La3GaSe2 in Immm by r²SCAN+rVV10 -> ΔEf -1.74 eV atom⁻¹
MgWRh2 in I4/mmm by r²SCAN -> ΔEf -0.18 eV atom⁻¹
wurtzite InSb in P63mc by r²SCAN -> ΔEf -0.24 eV atom⁻¹ [experiment: InSb (F-43m): formation enthalpy = -34.1 kJ/mol (298 K, tin solution calorimetry)]
tetragonal Ta5Sb4 in I4/m by r²SCAN -> ΔEf -0.21 eV atom⁻¹
orthorhombic ZnLa2O4 in Cmce by r²SCAN -> ΔEf -3.04 eV atom⁻¹
rhombohedral ScCu3Se3 in R-3 by r²SCAN -> ΔEf -0.78 eV atom⁻¹
1T-NbTe2 in P-3m1, NSP calculation by r²SCAN+rVV10 -> ΔEf -0.51 eV atom⁻¹
Y2Te3 in R-3m by r²SCAN+D4 -> ΔEf -1.62 eV atom⁻¹